Simulation summary

Crystal  Space group  Case  Functional  Relative coherence contribution to the lattice thermal conductivity at 300 K (BTE, machine-learned potential) [%]  Fraction of the scattering of heat-carrying phonons arising from four-phonon (4ph) processes at 300 K in a Boltzmann transport calculation with a machine learning interatomic potential (MLIP) [%]  Cutoff MFP giving half of the total lattice thermal conductivity at 300 K by the BTE with a machine-learned force field [nm]  Phonon thermal conductivity along a at 300 K from the BTE with MLIP force constants [W/m-K]  κ_lat along the b axis at 300 K from the phonon Boltzmann equation with a machine-learned potential [W/m-K]  c-axis phonon thermal conductivity κph at T = 300 K (Boltzmann transport equation, MLFF) [W/m-K]  expt.
Sr3B2O6  R-3c  temperature: 300  Boltzmann equation in PET-MAD, on a structure that the potential relaxed and DFT didn't  41.14  19.4  1.5  1.21  1.21  1.02  -
β-indium monoselenide  -  temperature: 300  Boltzmann equation in PET-MAD, on a structure that the potential relaxed and DFT didn't  0.00  13.0  96.3  13.52  13.52  1.13  InSe (γ, R3m): thermal conductivity 8.5 W/(m K) (in the basal plane), thermal conductivity 1.74 W/(m K) (along c)
Cu2CdSnSeS3  Cm  temperature: 300  Boltzmann equation in PET-MAD, on a structure that the potential relaxed and DFT didn't  3.00  19.0  110.9  4.67  3.99  4.19  -
MgHfO3  R-3  temperature: 300  Boltzmann equation in PET-MAD, on a structure that the potential relaxed and DFT didn't  4.37  4.2  59.3  8.43  8.43  8.68  -
magnesium telluride  F-43m  temperature: 300  Boltzmann equation in PET-MAD, on a structure that the potential relaxed and DFT didn't  1.00  19.0  202.2  17.12  17.12  17.12  -
magnesium aluminum oxide  Fd-3m  temperature: 300  Boltzmann equation in PET-MAD, on a structure that the potential relaxed and DFT didn't  3.41  2.4  69.9  33.51  33.51  33.51  thermal conductivity 15.1 W/(m K) (spinel, ceramic), thermal conductivity 15 W/(m K) (ceramic)
stannite-type CuZn2GaS4  -  temperature: 300  Boltzmann equation in PET-MAD, on a structure that the potential relaxed and DFT didn't  1.45  17.2  236.4  12.16  12.16  11.82  -
La2Sn2O7  Fd-3m  temperature: 300, grain: 20  Boltzmann equation in PET-MAD, on a structure that the potential relaxed and DFT didn't  8.07  9.5  52.2  5.89  5.89  5.89  -
AgZnInTe3  Cm  temperature: 300, grain: 20  Boltzmann equation in PET-MAD, on a structure that the potential relaxed and DFT didn't  2.24  22.9  96.9  2.90  2.91  2.75  -
scandium disilicate  C2/m  temperature: 300  Boltzmann equation in PET-MAD, on a structure that the potential relaxed and DFT didn't  4.04  8.7  44.7  10.46  9.43  10.93  thermal conductivity 9.3 W/(m K) (polycrystal, 295 K, steady-state thermoreflectance)
chalcopyrite ZGP  -  temperature: 300  Boltzmann equation in PET-MAD, on a structure that the potential relaxed and DFT didn't  0.67  9.2  403.2  40.16  40.16  39.60  thermal conductivity 35 W/(m K) (in the basal plane, 300 K), thermal conductivity 36 W/(m K) (along c, 300 K)
Ga2SiTe  I-42d  temperature: 300, grain: 20  Boltzmann equation in PET-MAD, on a structure that the potential relaxed and DFT didn't  0.73  9.4  206.4  13.97  13.97  12.63  -
Li2BeSiS4  Pc  temperature: 300  Boltzmann equation in PET-MAD, on a structure that the potential relaxed and DFT didn't  1.26  8.7  127.0  12.60  12.93  12.80  -
AgZnGaS3  Cm  temperature: 300  Boltzmann equation in PET-MAD, on a structure that the potential relaxed and DFT didn't  4.00  22.0  30.9  2.17  2.63  2.26  -
Na6MgCl8 Suzuki phase  -  temperature: 300  Boltzmann equation in PET-MAD, on a structure that the potential relaxed and DFT didn't  29.08  12.8  5.4  1.41  1.41  1.41  -
MgGa2Te4  I-4  temperature: 300  Boltzmann equation in PET-MAD, on a structure that the potential relaxed and DFT didn't  1.00  8.0  88.3  4.16  4.16  5.90  -
Mg3ZnS4  P-43m  temperature: 300  Boltzmann equation in PET-MAD, on a structure that the potential relaxed and DFT didn't  1.45  8.9  101.0  21.41  21.41  21.41  -
potassium nickel(IV) periodate  P312  temperature: 300  Boltzmann equation in PET-OMat, on a structure that the potential relaxed and DFT didn't  2.00  8.0  24.4  9.45  9.45  1.26  -
Mg2Al2S5  P-3m1  temperature: 300, grain: 20  Boltzmann equation in PET-MAD, on a structure that the potential relaxed and DFT didn't  1.76  5.7  25.8  15.01  15.01  0.87  -
chromium(II) orthosilicate  Fddd  temperature: 300  Boltzmann equation in PET-OMat, on a structure that the potential relaxed and DFT didn't  9.84  16.5  13.5  5.19  2.90  8.59  -
ZnNiMnO4  Imma  temperature: 300  Boltzmann equation in PET-OMat, on a structure that the potential relaxed and DFT didn't  1.75  5.6  101.0  14.88  20.68  17.92  -
Mn3Ga4P6O24  P-1  temperature: 300  Boltzmann equation in PET-OMat, on a structure that the potential relaxed and DFT didn't  36.59  8.8  5.5  1.69  1.30  0.99  -
Li2ZnSnSe4  I-4  temperature: 300  Boltzmann equation in PET-MAD, on a structure that the potential relaxed and DFT didn't  0.96  15.8  107.7  5.89  5.89  7.90  -
ScAlCO  R-3m  temperature: 300  Boltzmann equation in PET-MAD, on a structure that the potential relaxed and DFT didn't  0.87  6.1  39.3  32.90  32.90  16.54  -